When cubic Sr8RuIr3 in Pm-3m is calculated with MACE-MPA-0 (machine-learned potential), the formation energy per atom is 0.0 eV per atom. We ran MACE-MPA-0 (machine-learned potential) on trigonal HfTaSi2C4 in P3m1 and found that its G_Hill is 44.92 GPa, its Young's modulus E in the Hill approximation is 124.0 GPa, its elastic stiffness coefficient c11 is 279.0 GPa, its elastic stiffness coefficient c12 is 120.2 GPa, its elastic stiffness coefficient c13 is 109.2 GPa and its elastic stiffness coefficient c33 is 311.3 GPa. We ran HSE06 on trigonal Ga3NAs2 in P3m1 and found that its N(E) within ~0.2 eV of EF is 0.066 states/eV per atom. When monoclinic Cs4Cu4Te3Se in Cm (uniaxial [100] strain of -4.5%) is calculated with r2SCAN, the calculated lowest direct band-gap energy E_dir is 1.811 eV. When stibnite-type Bi2S3 (uniaxial [001] strain of -0.8%) is calculated with PET-OMat-S+D3(BJ) (machine-learned potential), the lowest optical phonon frequency at Γ (imaginary shown as negative) is 35.90 cm-1. We ran AM05 on orthorhombic Sn3Ge2 in Imm2 (at 2 gigapascals) and found that its average volume per atom is 29 A^3/atom. We ran r2SCAN+SOC on orthorhombic MgZn3Se3Te in Amm2 (+1.5% (001) biaxial strain) and found that its calculated lowest direct band-gap energy E_dir is 1.576 eV. When akimotoite (MgSiO3) (shear strain of +6.75% between the [11-20] and [0001] directions) is calculated with MACE-MPA-0 (machine-learned potential), the energy difference ΔE with respect to the unstrained lattice is 12.12 meV/atom and the shear stress component is 6.299 GPa. We ran HSE06 on tetragonal Ir2InPb in P4/mmm (in the Ir2InGa lattice) (remark: doubtful) and found that its average Fermi velocity is 9.491 10⁵ m/s. We ran r2SCAN on tetragonal Cu2AlBSe4 in I-4 (uniaxial [001] strain of +1.5%) and found that its energy difference ΔE with respect to the unstrained lattice is 0.972 meV/atom and its uniaxial stress (tension positive) is 1.101 GPa. When orthorhombic AgAlSTe in I2_12_12_1 is calculated with AM05, the calculated Eg is 1.0 eV. We ran PBEsol on chalcopyrite CdGeAs2 (uniaxial [110] strain of -3%) (remark: without LO-TO splitting) and found that its highest Γ-point phonon frequency is 263 cm-1. Experiment gives unstrained CdGeAs2 (I-42d) a highest zone-centre phonon of 273.7 cm⁻¹ (room-temperature micro-Raman). When hcp Os is calculated with PBEsol, the G_Hill is 277.2 GPa, the Young's modulus E in the Hill approximation is 688.5 GPa, the elastic stiffness coefficient c11 is 788.3 GPa, the elastic stiffness coefficient c12 is 268.5 GPa, the elastic stiffness coefficient c13 is 247.9 GPa and the elastic stiffness coefficient c33 is 901.6 GPa. In the lab, Os (P63/mmc) shows a shear modulus of 275.2 GPa (single crystal, Hill average of measured single-crystal constants), a Young's modulus of 675.2 GPa (single crystal, Hill average of measured single-crystal constants), a C11 of 749.5 GPa (single crystal, 300 K), a C12 of 229.9 GPa (single crystal, 300 K), a C13 of 217.8 GPa (single crystal, 300 K) and a C33 of 819.9 GPa (single crystal, 300 K). When wurtzite GaP in P6_3mc is calculated with GFN1-xTB (tight binding), the average volume per atom is 23 A^3/atom. As measured, GaP (F-43m) has a volume of 20.24 Å³/atom (diffraction). We ran PBEsol+SOC on Fe2Si in P-3m1 (+1.5% shear strain between [0001] and [11-20]) and found that its net magnetic moment μ is 0.7 μB per atom. When Cs2YScS4 in P-3m1 is calculated with TPSS, the calculated Eg is 2.1 eV. When BaSrTe2 in R-3m is calculated with HSE06, the calculated lowest direct band-gap energy E_dir is 2.970 eV. We ran r2SCAN on Ba2TiNbO6 in Fm-3m (at 4 GPa) and found that its calculated Eg is 0.0 eV. When orthorhombic CaZr2SeO8 in Cmmm (in the CaZr2TeO8 lattice) is calculated with HSE06+BSE, the binding energy of the first direct exciton is 0.781 eV. When thortveitite (Sc2Si2O7) in C2/m (+1% uniaxial strain along [001]) is calculated with r2SCAN, the static relative permittivity is 10. When tetragonal Rb3CdH5 in I4/mcm is calculated with r2SCAN, the lowest optical phonon frequency at Γ (imaginary shown as negative) is 38.33 cm-1, the mean clamped-ion dielectric constant is 2.905, the n∞ (orientational average) is 1.704 and the double refraction (ne − no) is 0.024. We ran PBEsol on tetragonal Ta3W2Ru in P4/mmm and found that its bulk elastic modulus is 269 GPa. When monoclinic NaO in C2/m is calculated with r2SCAN, the average volume per atom is 14 A^3/atom. Experiment gives NaO (P-62m) a volume of 12.40 Å³/atom (diffraction). We ran PET-OMat-S (machine-learned potential) on monoclinic Ba2CaPbS4 in P2/m and found that its average volume per atom is 29 A^3/atom.